With vdW-DF, we obtain for a sheet of In7GaSe8 in R3m (2 layers) an ionization potential of 5.75 eV.
With PBEsol, we obtain for AgAu5Cu in Imm2 a density of states within about 0.4 eV of the Fermi level of 0.277 states/eV per atom, a shear modulus (Hill average) of 25.85 GPa, a Young's modulus (Hill average) of 73.68 GPa, a highest zone-centre vibration of the computed cell of 166.0 cm⁻¹, a Poisson's ratio (Hill average) of 0.425 and a longitudinal speed of sound in a polycrystal of 3.431 km/s.
Calculations on ZrTa2WC4(100) surface in I-4m2, No. 119 (d_slab = 4.5 Å) with HSE06 yield a computed band gap of 0.00 eV.
With r2SCAN, we obtain for substitutional silver on the calcium site in BaCa2MgSi2O8 in P-3, No. 147 (1/6 substitution) a lattice constant a of 5.424 Å, a lattice constant c of 6.801 Å, a mean distance from the doped site to its 4 nearest neighbours of 2.314 Å and a change in volume per atom of -0.027 %.
With HISS, we obtain for the (010) surface of In3Ga2As4Sb in Cm (6.4 Å film) a computed band gap of 1.11 eV.
Calculations on TaCoNiAl(110) surface in F-43m, No. 216 (d_slab = 4.2 Å) with PBEsol yield a density of states within about 0.2 eV of the Fermi level of 1.161 states/eV per atom.
Calculations on a neutral Mo-on-Bi antisite in MoBiF6 in R-3 (32-atom cell, from the pure elements) with optB88-vdW (remark: doubtful: it includes the strain energy of another functional's geometry) yield a formation energy of 1.00 eV.
Calculations on TiRu2Al(110) surface in P4/mmm, No. 123 (d_slab = 8.5 Å) with LDA (remark: doubtful: it includes the strain energy of another functional's geometry) yield a surface energy of 2.77 J/m².
As measured, NaBa3N (P63/mmc) has a = 8.441 Å. Calculations on NaBa3N in P63/mmc with r2SCAN yield a lattice constant a of 8.516 Å, a lattice constant c of 6.931 Å, a density of 3.426 g/cm³, a mean distance to the nearest neighbour of 3.031 Å and a mean distance from N to its 6 nearest neighbours of 2.720 Å.
With rev-vdW-DF2, we obtain for a (101) thin film of NiCuIn4 (approximately 7 Å thick, {111} in cubic notation, with aluminum replacing the outermost indium) a work function of 4.24 eV.
With r2SCAN, we obtain for a (001) thin film of BiAlO3 (about 10 Å thick, orientation given in the ordered crystal's axes, with yttrium in place of the outermost bismuth) an ionization potential of 5.91 eV.
Calculations on a neutral vanadium-site vacancy (next to 13 V and 1 Zn) in V7Zn in R-3m, No. 166 (cell size N_atoms = 32) with vdW-DF3-opt2 yield a density of states within about 0.4 eV of the Fermi level of 1.274 states/eV per atom.
Calculations on the (010) surface of K2PdF3Br in Amm2 (19.8 Å film) with HISS+SOC yield an electron affinity of 2.93 eV.
Calculations on Ti5AlPb2 in I4/mcm with PBEsol yield a density of states within about 0.4 eV of the Fermi level of 1.136 states/eV per atom, a shear modulus (Hill average) of 61.32 GPa, a Young's modulus (Hill average) of 156.1 GPa, an elastic constant C11 of 209.6 GPa, an elastic constant C12 of 86.20 GPa and an elastic constant C13 of 63.53 GPa.
Calculations on LiCaBi in Pnma with LDA (remark: doubtful: it includes the strain energy of another functional's geometry) yield a formation energy of -0.90 eV per atom.
Calculations on CuFeSb(11-20) surface in R3m, No. 160 (d_slab = 4.1 Å) with HSE06 yield a work function of 4.64 eV.
With r2SCAN, we obtain for Pd2AuBi4 in R-3m a formation energy of -0.18 eV per atom.
With revTPSS, we obtain for Pb6Te3SeBr4 in P1, No. 1 (remark: doubtful: it includes the strain energy of another functional's geometry) a formation energy of -0.64 eV per atom.
With r2SCAN, we obtain for a neutral nitrogen-site vacancy in Hf4ZnN2S in P-6m2, No. 187 (32-atom supercell, referenced to the pure elements) (remark: doubtful) a formation energy of 4.12 eV.
Calculations on CaCuP in P63/mmc, No. 194 with PBEsol (remark: doubtful: the average over energy may be far from the value at the Fermi level itself, and can even change the other way) yield a density of states within about 0.4 eV of the Fermi level of 0.219 states/eV per atom.
Calculations on Ti2RuAu in P4/mmm, No. 123 with r2SCAN yield a formation energy of -0.56 eV per atom.
With HISS, we obtain for InAl2AsSb2(010) surface in Imm2, No. 44 (d_slab = 19.4 Å) an ionization potential of 5.53 eV.
Measurements on undoped RbH (Fm-3m) find a band gap of 4.91 eV (powder, optical transmission). With PBEsol, we obtain for substitutional cesium on the rubidium site in CsCl-type rubidium hydride (1/16 substitution) a computed widest gap near the Fermi level of 2.137 eV and a computed gap between filled and empty levels of 2.137 eV.
Calculations on Zr3AlN in Cmcm, No. 63 with PET-OMAD-S (machine-learned potential) yield a formation energy of -1.08 eV per atom.
Experiment gives Cs2HfBr6 (Fm-3m) a = 10.91 Å (K2PtCl6 type). With HSE06, we obtain for vacancy-ordered double perovskite cesium hexabromohafnate in Fm-3m, No. 225 a lattice constant a of 11.14 Å, a density of 4.436 g/cm³, a mean distance to the nearest neighbour of 2.912 Å and a shortest distance between two atoms of 2.617 Å.
With r2SCAN+SOC, we obtain for substitutional calcium on the potassium site (site 1 of 2) in KSe (dipotassium diselenide) in P-62m, No. 189 (1/18 substitution) (remark: doubtful: it includes the strain energy of another functional's geometry) a substitution energy of -1.28 eV.
Calculations on Hf4NbC2N3 in I4mm, No. 107 with PBEsol yield a density of states within about 0.4 eV of the Fermi level of 0.288 states/eV per atom.
With PBE0, we obtain for Sn5Ge5Si6 in P3m1, No. 156 (remark: doubtful) a computed widest gap near the Fermi level of 0.698 eV and a computed gap between filled and empty levels of 0.698 eV.
With TASK, we obtain for CsVF3 in Pm-3m, No. 221 a largest spin moment on one atom of 2.793 μB.
Calculations on a (100) thin film of Hf2Si (dihafnium silicide) (thickness ~10 Å, Nb replacing the outermost Hf atoms) with vdW-DF-cx yield a density of states within about 0.2 eV of the Fermi level of 0.944 states/eV per atom.
Calculations on L21 GdPd2In with PBEsol yield a net magnetic moment of 1.79 μB per atom.
With optB88-vdW, we obtain for MnFeAlB2 in C2/m, No. 12 a net magnetic moment of 0.39 μB per atom.